First-principles data

At the PET-MAD-S 1.6 (machine-learned potential) level, MgCu2-type W$_2$Zr (+2.4% [111] uniaxial strain, lateral dimensions fixed) shows a strain energy E$_s$ of 10.61 meV/atom and an axial stress under uniaxial loading (tensile positive) of 7.556 GPa.

According to DFT (PBEsol), cubic TiC has a volume per atom of 9.9 Å³ per atom. As measured, TiC (Fm-3m) has a volume of 10.13 Å³/atom (diffraction).